We ran WC on a neutral Au-on-Pd antisite in Ca4Pd2Au (space group R-3m) (28-atom cell) and found that its DOS near E_F (about ±0.4 eV) is 0.542 states/eV per atom.
When monoclinic NiCu8Al3 (space group #5) is calculated with DFT (r2SCAN), the unit-cell edge length a is 5.168 angstrom, the b is 5.163 angstrom and the lattice constant c is 11.03 angstrom.
We ran r²SCAN+rVV10 on a neutral Pb-on-Te antisite in Pb3SnSe3Te (space group P4mm) (32-atom cell, from the pure elements) (remark: doubtful) and found that its E_f is 1.72 eV.
We ran HISS+SOC on trirutile-type MgBi2O6 and found that its calculated E_g^dir is 2.115 eV. Measurements on MgBi2O6 (P42/mnm) find an optical gap of 1.8 eV (at an unstated temperature, on a degenerate n-type polycrystal).
We ran PET-OMat-S (machine-learned potential) on orthorhombic Pd3AuIn (space group #63) and found that its enthalpy of formation is -0.31 eV per atom.
When a neutral iron-site vacancy (v_Fe) (8-fold site) in tetragonal V4CrFe3 (space group #123) (32 atoms/cell) is calculated with DFT (PBEsol), the average displacement of first-nearest-neighbor atoms away from the defect site is -0.067 angstrom and the greatest distance moved by any host atom is 0.068 angstrom.
We ran r²SCAN+D3(BJ) on a neutral chlorine-site vacancy (V_Cl) in trigonal KCdBiCl6 (space group #149) (supercell size: 27 atoms, reference: pure elements) and found that its E_f is 3.19 eV.
When neutral hafnium on the germanium site (Hf_Ge) in orthorhombic hafnium germanate (space group #65) (24 atoms/cell) is calculated with HSE06@PBE, the calculated maximum bandgap in the neighbourhood of the Fermi energy is 4.066 eV and the calculated energy gap between occupied and unoccupied states is 4.066 eV.
We ran DFT (r2SCAN) on a neutral Ge-on-W antisite (next to 3 Ge and 7 Si) in W3Mo2GeSi9 (space group Fmm2) (45-atom cell) and found that its DOS near E_F (about ±0.4 eV) is 0.186 states/eV per atom.
We ran DFT (r2SCAN) on a neutral barium-site vacancy (V_Ba) (next to 7 Zn) in orthorhombic Ba4AgZn3 (space group #25) (supercell size: 32 atoms, reference: pure elements) and found that its E_f is 1.47 eV.
When the (001) surface of inverse perovskite Sr3GeO (space group #62) (t_film = 7.1 Å) is calculated with hybrid DFT (HSE06), the IP is 2.01 eV.
When a neutral sodium-site vacancy (V_Na) (site 1 of 2) in monoclinic Na2CdPbO4 (space group #10) (32 atoms/cell) is calculated with LC-ωPBE (remark: doubtful), the calculated maximum bandgap in the neighbourhood of the Fermi energy is 4.222 eV.
When lutetium at the yttrium position (Lu_Y) in rhombohedral Y6IrO12 (space group #148) (1 of 12 replaced) is calculated with DFT (r2SCAN), the total spin moment per cell is 5.997 μB and the highest spin moment of any atom is 1.666 μB.
We ran hybrid DFT (HSE06) on monoclinic Ru3Co4Cu (space group #8) and found that its total magnetic moment per atom is 1.19 Bohr magnetons per atom.
When the (010) surface of BaCu2Te2 (space group Pnma) (8.8 Å film) is calculated with DFT (LDA), the calculated E_g^dir is 1.289 eV.
We ran DFT (LDA) on a neutral germanium-site vacancy (V_Ge) (next to 4 Ni, 4 Pd and 1 Si) in tetragonal PdNi2Ge2Si (space group #99) (24 atoms/cell) and found that its DOS near E_F (about ±0.4 eV) is 0.504 states/eV per atom.